DFT results

1. andradite garnet Fe2Ca3Si3O12: PBE+D3 (remark: in its own antiferromagnetic order) magnetization M 0.00 μB/atom
2. zinc-blende ZnS (F-43m): PBEsol (remark: of the electrons alone, at long wavelengths) RI 2.47, Δn 0.000; vs experimental value: refractive index = 2.37 (sphalerite, at 589 nm, mineral); ZnS (wurtzite, P63mc): size of the birefringence = 0.02
3. rock-salt CaS (Fm-3m): r2SCAN TO phonon frequency at Γ 228 cm⁻¹; vs experimental value: zone-centre TO phonon = 229 cm⁻¹
4. lithium trihydrogen selenite (Pc, No. 7), r2SCAN-optimized structure: GLLB-SC calculated band gap E_g 6.88 eV; vs experimental value: optical gap = 4.9 eV (single crystal, 293 K, optical absorption edge)
5. EuKPSe4 (P21/m, No. 11): r2SCAN+D4 lattice parameter along the a axis 6.834 Å, b-axis length 6.925 Å, c-axis length 8.956 Å, unit-cell angle β 107.60 °; vs experimental value: a = 6.847, b = 6.952, c = 9.044 Å (crystal structure refinement, on the paper's own axes)
6. cubic silicon pyrophosphate (Pa-3, No. 205): PBE0 maximum phonon frequency at Γ with the non-analytical term correction 1378 cm⁻¹
7. cubic Laves phase Ni2Sc: revPBE V/N 14.1 Å^3/atom; vs experimental value: volume = 13.84 Å³/atom (diffraction)
8. europium (Im-3m, No. 229): vdW-DF-cx V/N 37.9 Å^3/atom
9. orthorhombic BeSiN2 (Pna21): r2SCAN+D3 lattice parameter along the a axis 4.954 Å, b-axis length 5.720 Å, c-axis length 4.656 Å; vs experimental value: a = 2.869, c = 4.668 Å (mean value; basic cell, superstructure ignored, on the paper's own axes)
10. Ag2NbS8P2 (Pnma, No. 62): B3LYP lattice parameter along the a axis 12.805 Å, b-axis length 27.212 Å, c-axis length 7.010 Å; vs experimental value: a = 12.219, b = 26.372, c = 6.752 Å (diffraction, on the paper's own axes)
11. demicheleite-(I) (bismuth sulfide iodide): PBE0 (remark: it relaxed far from the starting structure) E_form -0.45 eV/atom; vs experimental value: formation enthalpy = -120 kJ/mol (at 298 K, by electromotive force measurements)
12. dimolybdenum trisulfide (P21/m, No. 11): r2SCANh magnetization M 0.07 μB/atom
13. CrB-type PtZr, r2SCAN-optimized structure: RPA energy of cohesion 6.89 eV/atom
14. tellurium tetrachloride (C2/c, No. 15): r2SCAN0 E_form -0.68 eV/atom; vs experimental value: formation enthalpy = -324 kJ/mol, or -0.672 eV/atom (monoclinic)
15. C15 Al2Ca: PBE+D3 V/N 20.6 Å^3/atom; vs experimental value: volume = 21.49 Å³/atom (diffraction)
16. rutile MgF2 (P42/mnm): r2SCANh (remark: without LO-TO splitting) maximum zone-center phonon frequency (no LO-TO splitting) 523 cm⁻¹; vs experimental value: highest zone-centre phonon = 511.2 cm⁻¹ (rutile, single crystal, 300 K, Raman spectroscopy)
17. AgZr2 (I4/mmm, No. 139): PBE+D3 V/N 20.6 Å^3/atom; vs experimental value: volume = 21.08 Å³/atom (diffraction)
18. MgCs2Ge3Se8 (P212121, No. 19): r2SCAN0 calculated band gap E_g 3.55 eV; vs experimental value: band gap = 2.04 eV (orthorhombic)
19. titanite (calcium titanium silicate) (C2/c, No. 15): rVV10 V/N 11.8 Å^3/atom; vs experimental value: volume = 11.49 Å³/atom (diffraction)
20. rutile ZnF2 (P42/mnm): PET-MAD, harmonic, on a structure that the potential relaxed and DFT didn't (remark: without LO-TO splitting) maximum zone-center phonon frequency (no LO-TO splitting) 522 cm⁻¹; vs experimental value: highest zone-centre phonon = 522 cm⁻¹ (rutile, single crystal, B2g mode)
21. perovskite YTiO3 (Pnma): optB86b-vdW V/N 11.4 Å^3/atom; vs experimental value: volume = 11.47 Å³/atom (127 K, diffraction)
22. perovskite KZnF3 (Pm-3m): revTPSS E_form -2.49 eV/atom
23. rutile nickel(II) fluoride (P42/mnm, No. 136): r2SCAN-L spin moment per Ni atom 1.67 μ_B; vs experimental value: ordered moment = 1.99 μB (rutile, powder, for Ni, neutron diffraction)
24. hexagonal sodium antimonide (P63/mmc, No. 194): r2SCAN+D4 calculated band gap E_g 1.00 eV; vs experimental value: band gap = 1.1 eV (hexagonal, Na3As type, n-type)